Task: estimate the DFT-PBEsol result for Cu₃Ga₃S₂O₄ [P1̄].
Answer: density 5.566 g cm⁻³, average nearest-neighbour interatomic distance 1.932 Å, a-axis length 5.431 Å, lattice parameter b 5.436 Å, unit-cell parameter c 6.383 Å and mean nearest-neighbour (NN) distance of oxygen for a coordination number of 4 1.999 Å

Task: estimate the DFT (LDA) result for HgZn₂S₃ [P3m1].
Answer: ΔH_f -0.67 eV/atom

Task: estimate the revTPSS result for the neutral Vac_Sb defect in CsKCd₂Sb₂ [P3̄m1] (relative to the pure elements, supercell of 24 atoms) (remark: doubtful: it includes the strain energy of another functional's geometry).
Answer: formation enthalpy 2.23 eV

Task: estimate the MACE-MPA-0 (machine-learned potential) result for the Hg_Zn defect (site 2 of 2) in BaPdZn₂ [R3m] (1-in-16 replacement).
Answer: energy of substitution 0.03 eV

Task: estimate the DFT-PBEsol result for the (010) Ba₂CaIn₂Sb₄ surface [C2/m] (10.2-Å-thick slab).
Answer: work function 3.70 eV

Q: What does r2SCAN+SOC give for the (100) surface of Ta2WB2 [P4/mbm] (9.1 Å film)?
A: The work function is 4.26 eV.

Task: estimate the r2SCAN+rVV10 result for the (110) Co₂ZnAl₃ surface [P4/mmm] (4.0-Å-thick slab) (remark: doubtful).
Answer: average DOS within approximately ±0.2 eV of the Fermi level 0.363 states/eV per atom and DOS spin polarization near E_F -22.62 %

Q: What does MS0 give for the Ca_Li defect in LiIrF₆ [R3̄] (1-in-4 replacement) (remark: doubtful: the cells may differ in a second way, such as a distortion that only some of them made, so their differences needn't come from the stated change)?
A: The average DOS within approximately ±0.4 eV of the Fermi level is 0.375 states/eV per atom.

Task: estimate the optB88-vdW result for the (100) surface of PtNi3 [I4/mmm] (5.4 Å film).
Answer: net spin moment 0.62 μB per atom

Task: estimate the hybrid DFT (HSE06) result for the (112̄0) Cd₂Zn₂Se₃Te surface [R3m] (10.5-Å-thick slab).
Answer: electron affinity χ 3.88 eV

Task: estimate the r2SCAN+rVV10 result for the Ni_P defect in Zn₂PN₃ [Cmc2₁] (12.5% Ni doping).
Answer: calculated largest eigenvalue gap in the neighborhood of the Fermi level 1.983 eV and calculated electronic gap between occupied and empty levels 0.340 eV
In experiments on undoped Zn2PN3 (Cmc21), the band gap is 4.2 eV (powder, N K-edge X-ray emission and absorption spectroscopy).

Task: estimate the DFT (r2SCAN) result for FeCoPd₄Ni₅ [Cm].
Answer: cell volume per atom 12.4 Å³/atom

Q: What does SCAN+rVV10 give for vanadium substituting for Hg (site 4 of 4) in Hg₇STe₆ [I4̄m2] (1-in-14 replacement) (remark: doubtful: the moment doesn't fit the electron count, so bands are partly filled on this k-mesh)?
A: The total magnetization of the cell is 2.778 Bohr magnetons and the largest atomic spin magnetic moment is 2.435 Bohr magnetons.

Task: estimate the PET-OMAD-S (machine-learned potential) result for the neutral Ga_La defect in LaGaSe₂ [Pmc2₁] (relative to the pure elements, supercell of 32 atoms).
Answer: formation enthalpy 4.35 eV

Task: estimate the DFT-PBEsol result for the Fe_Cr defect (site 3 of 7) in Mo₃Cr₁₃ [Amm2] (1-in-26 replacement).
Answer: average DOS within approximately ±0.4 eV of the Fermi level 0.872 states/eV per atom, DOS spin polarization near E_F 4.60 %, total magnetization of the cell 2.297 Bohr magnetons and largest atomic spin magnetic moment 1.687 Bohr magnetons

Q: What does hybrid DFT (HSE06) give for the La_Ta defect (site 1 of 2) in 6R-TaSe₂ (1-in-8 replacement) (remark: doubtful: it includes the strain energy of another functional's geometry)?
A: The energy of substitution is -0.27 eV.